Calculated properties

Within PBE+D3(BJ), ZrSnS3Se [P3m1] (on the lattice of VSnS3Se) is found to have an average nearest-neighbor distance of 2.545 angstrom and an average distance from the Zr site to its 6 nearest neighbors of 2.581 angstrom. WReS2Se2 [P-6m2, no. 187] (+1.5% biaxial strain parallel to (0001)) was studied in r2SCAN+D3(BJ), where its unit-cell parameter a equals 3.236 angstrom, its unit-cell edge length c equals 12.66 angstrom, its density equals 8.560 g/cm³, its average nearest-neighbor distance equals 2.469 angstrom, its minimum first-shell distance around W equals 2.422 angstrom and its longest W–neighbour distance in the first coordination sphere equals 2.422 angstrom. Within DFT-PBEsol, monoclinic sodium nickel oxide (-1.2% biaxial strain parallel to (001)) is found to have a N(E) within ~0.2 eV of EF of 0.249 states/eV per atom, a ⟨vF⟩ of 1.396 10⁵ m/s, a spin polarization near the Fermi level of 88.90 %, a maximum site-projected spin moment of 0.700 μ_B, a strain energy of 2.834 meV atom⁻¹ and a mean in-plane stress (negative in compression) of -3.667 GPa. When unstrained NaNiO2 (monoclinic Jahn-Teller distorted layered structure, C2/m) is measured, the ordered moment is 1 μB (powder, for Ni, neutron diffraction). Within DFT-PBEsol, Mn5O8 [C2/m, no. 12] (uniaxial [010] strain of -2.4%) (remark: doubtful: this method may have relaxed the cell to another structure than the given one) is found to have a unit-cell parameter a of 9.640 angstrom, a b of 5.522 angstrom, a unit-cell edge length c of 4.887 angstrom, a density of 5.210 g/cm³, an average nearest-neighbor distance of 1.881 angstrom and a minimum first-shell distance around O of 1.849 angstrom. As measured, Mn5O8 (C2/m) has a = 10.34, b = 5.72, c = 4.85 Å (powder X-ray diffraction, on the paper's own axes). As measured, unstrained Mn5O8 (monoclinic, C2/m) has a density of 4.85 g/cm³ (293 K). HfTiSi2 [P21/m] (-2.4% uniaxial strain along [100]) was studied in DFT-PBEsol, where its N(E) within ~0.2 eV of EF equals 0.270 states/eV per atom. Within PET-OMat-S (machine-learned potential), ZrPtGe [F-43m, no. 216] (remark: without LO-TO splitting) is found to have a highest Γ-point phonon frequency of 201 1/cm. TaMoN [P3m1, no. 156] was studied in PET-OMAD-S (machine-learned potential), where its lowest q = 0 optical phonon frequency ν_opt (minus sign if imaginary) equals 113.4 1/cm. Within DFT (LDA), WMoGeSi3 [Amm2, no. 38] (uniaxial [010] strain of -1.5%) (remark: doubtful) is found to have a N(E) within ~0.2 eV of EF of 0.122 states/eV per atom. Mg2STe [P3m1, no. 156] was studied in MACE-MPA-0 (machine-learned potential) (remark: without LO-TO splitting), where its highest Γ-point phonon frequency equals 319 1/cm. NaLiNb2O6 [R3, no. 146] was studied in SevenNet-0 (machine-learned potential), where its V/N equals 12 Å³ per atom. Within MEAM (force field), MnFe2Ni [P4/mmm, no. 123] (uniaxial [001] strain of +1%) is found to have a strain energy of 0.300 meV atom⁻¹ and a longitudinal stress in uniaxial tension (+) or compression (−) of 0.830 GPa. An ultrathin sheet of gallium telluride was studied in DFT-HSE06, where its calculated band gap equals 2.1 eV. MgZn5O6 [R3, no. 146] (-1% biaxial strain parallel to (0001)) was studied in HSE06@PBE, where its calculated band gap equals 2.9 eV. AlIn2GaAs4 [P-42m, no. 111] (+1.6% strain along [001], no Poisson relaxation) was studied in rSCAN, where its CBM effective mass equals 0.04 m_0. KIn2CAs [P4mm, no. 99] (with the lattice vectors of KIn2CP) was studied in DFT-PBE (remark: doubtful), where its N(E) within ~0.2 eV of EF equals 0.160 states/eV per atom. Within SevenNet-l3i5 (machine-learned potential), ZrWTi2O8 [Pmmm, no. 47] is found to have a lowest q = 0 optical phonon frequency ν_opt (minus sign if imaginary) of -257.2 1/cm.